Computed values

| formula | symmetry | system | method | remark | result | experimental value |
|---|---|---|---|---|---|---|
| Mo6SnS8 | R-3 | - | PBEsol | - | unit-cell parameter a 9.059 angstrom; lattice constant c 11.33 angstrom; density 5.882 g/cc; mean distance to the closest neighbouring atom 2.416 angstrom; distance from molybdenum to the closest atom in its first coordination shell 2.377 angstrom; longest Mo–neighbour distance in the first coordination sphere 2.751 angstrom | a = 9.206, c = 11.364 Å (diffraction) |
| W3ZrS4Se4 | P-6m2 | +2.4% equibiaxial strain in (0001) | GFN1-xTB (tight binding) | doubtful: it relaxed to a cell whose proportions differ from the given one's by over 8% | calculated min. direct gap 0.456 eV | - |
| ZrSnSe4 (zirconium tin selenide) | - | 2D form, uniaxial strain of +4.8% in the sheet plane, transverse to the shortest primitive vector | r2SCAN | doubtful | work function φ 6.1 eV | - |
| GaAl5P3As3 | P3m1 | - | r2SCAN | - | average volume per atom 22 Å^3/atom | - |
| Nb2AsP | Imm2 | +2% equibiaxial strain in (001) | PET-OMAD-S (machine-learned potential) | - | strain energy Es 11.82 meV atom⁻¹; average of the two in-plane principal stresses (tension taken as positive) 5.774 GPa | - |
| Co2PtPd intermetallic | Pmmm | - | MACE-MPA-0 (machine-learned potential) | - | lowest zone-center optical phonon frequency (negative if imaginary) 92.90 cm⁻¹ | - |
| Cd2HgS3 (cadmium mercury sulfide) | I-4m2 | - | PET-OMat-S+D3(BJ) (machine-learned potential) | without LO-TO splitting | highest phonon wavenumber at q = 0 (without LO–TO splitting) 280 cm⁻¹ | - |
| MgSiP2 | Pna21 | - | PBE | - | E_f -0.4 eV per atom | - |
| Cu2NiSe3 (copper nickel selenide) | P-6m2 | at a pressure of 4.5 GPa | HSE06 | doubtful: the run may have ended in a false, metastable or unconverged electronic or spin state | largest single-site spin moment (m_max) 1.063 μB | - |
| ScVBr6 (scandium vanadium bromide) | P-31m | +2% uniaxial deformation along [1-100] | LDA | - | calculated VBM–CBM gap 0.0 eV | - |
| GeSiO4 | P21212 | - | PBE | - | average volume per atom 9 Å^3/atom | - |
| Li4In2GaAs (lithium indium gallium arsenide) | R-3m | - | SevenNet-0 (machine-learned potential) | - | average volume per atom 18 Å^3/atom | - |
| CuZnO2 | P-4m2 | - | PBE | - | average volume per atom 12 Å^3/atom | - |
| BeCd3Se2Te2 | P3m1 | - | PBE+D3 | - | calculated VBM–CBM gap 0.4 eV | - |
| ZrPbSi2O8 | Pmmm | at a pressure of 7.5 GPa | PBE | - | average volume per atom 11 Å^3/atom | - |
| InGaAl2N4 | I-4 | +1.2% uniaxial strain along [100] | LDA | - | strain energy Es 0.827 meV atom⁻¹; uniaxial stress σ (positive in tension) 1.977 GPa | - |
| wurtzite AlN | - | - | PBE | - | Debye characteristic temperature from elastic data 921.5 K | Debye temperature = 903 K (hexagonal, from elastic constants, from single-crystal elastic constants) |
| Hg2ZnSTe2 | P3m1 | - | r2SCAN+D3(BJ) | - | bulk elastic modulus 47 GPa | - |
| CdCoO2 | P-4m2 | +0.5% uniaxial strain along [110] | MACE-MPA-0 (machine-learned potential) | - | strain energy Es 0.042 meV atom⁻¹; uniaxial stress σ (positive in tension) 0.192 GPa | - |
| CdPbO3 | R32 | - | PBEsol | doubtful | density of states within about 0.2 eV of the Fermi energy 0.065 states/eV per atom | - |
| rock-salt CsCl | Fm-3m | +1% biaxial strain in the (001) plane | LDA | - | calculated VBM–CBM gap 4.6 eV | unstrained CsCl (Pm-3m): band gap = 8.3 eV |
| PtNi5 intermetallic | P2/m | - | MACE-MPA-0 (machine-learned potential) | - | E_f 0.0 eV per atom | - |
| TiCo2 intermetallic | Fd-3m | at the lattice parameters of ZrCo2 | r2SCAN | doubtful | calculated VBM–CBM gap 0.0 eV | - |
| ZrSiO4 | I41/amd | +1.5% biaxial strain in the (100) plane, other dimensions held | r2SCAN | - | mean distance to the closest neighbouring atom 1.721 angstrom; distance from oxygen to the closest atom in its first coordination shell 1.637 angstrom; longest O–neighbour distance in the first coordination sphere 1.638 angstrom | - |